Task: estimate the DFT (PBEsol) result for SnMgGe2N4 (space group Cm).
Answer: mean atomic volume 13.3 Å^3/atom

Task: estimate the PBE+D3(BJ) result for BiSb3Te6 (space group R3m) (+4.5% biaxial strain in the (010) plane).
Answer: mean atomic volume 34.1 Å^3/atom

Task: estimate the MACE-MPA-0 (machine-learned potential) result for Ta2W2Mo (space group Fmm2) (-0.8% uniaxial strain along [001]).
Answer: mean atomic volume 16.8 Å^3/atom

Q: What does r2SCAN meta-GGA give for HfWTi2O8 (space group Cm) (+3% uniaxial strain along [010])?
A: The mean atomic volume is 13.0 Å^3/atom.

Q: What does MACE-MPA-0 (machine-learned potential) give for Ta2AsP (space group Imm2) (+0.8% biaxial strain in the (100) plane)?
A: The mean atomic volume is 16.7 Å^3/atom.

Task: estimate the DFT (PBEsol) result for RuNiAl2 (space group P4/mmm) (-3% biaxial strain in the (001) plane).
Answer: mean atomic volume 12.1 Å^3/atom

Task: estimate the MACE-MPA-0 (machine-learned potential) result for CuAu-ordered Ga2AsSb.
Answer: mean atomic volume 26.7 Å^3/atom

Q: What does r2SCAN meta-GGA give for theta-TaN (space group P-6m2) (+1.2% uniaxial strain along [0001])?
A: The mean atomic volume is 10.9 Å^3/atom.
Measurements on unstrained TaN (P-6m2) find a volume of 10.78 Å³/atom (diffraction).